First-principles data

| crystal | symmetry | system | functional | remark | result | measured |
|---|---|---|---|---|---|---|
| rhombohedral Ta6Ti | #148 | (0001) biaxial strain, ε = +0.75% | PBEsol | - | average volume per atom 17.6 Å3/atom | - |
| monoclinic I4PdPt | #7 | - | MACE-MPA-0 (machine-learned potential) | without LO-TO splitting | highest-frequency Γ mode without LO–TO splitting 188 cm^-1 | - |
| 10H-CSi | #156 | under an applied pressure of 10 GPa | GLLB-SC | - | average electron effective mass 0.47 m_0 | CSi (phase not stated) at ambient pressure: electron mass = 0.6 m_e |
| omega-Ti | - | (11-20) biaxial strain, ε = +1.6% | GFN1-xTB (tight binding) | - | average volume per atom 18.5 Å3/atom | unstrained Ti (P63/mmc): volume = 17.64 Å³/atom (diffraction) |
| NaCrP2S7 | C2 | +1.2% biaxial strain in the (001) plane | PBE | - | unit-cell parameter a 8.749 Å; lattice parameter b 9.872 Å; c 6.645 Å; theoretical density 2.152 g/cm3; average nearest-neighbour interatomic distance 2.175 Å; min. P–1NN distance 2.034 Å | - |
| trigonal CrHfN3Ti | #156 | -2.4% axial strain in the [0001] direction | PBEsol | - | mean strain normal to the load axis 0.673 % | - |
| ZnIn2GeO6 | I4/m | - | PBEsol | doubtful: the gap is so narrow that the bands may be inverted | average electron effective mass 0.85 m_0 | - |
| tetragonal ordered MgSe0.5S0.5 | #123 | - | GW (G₀W₀@LDA) | - | calculated minimum direct energy gap 3.559 eV | - |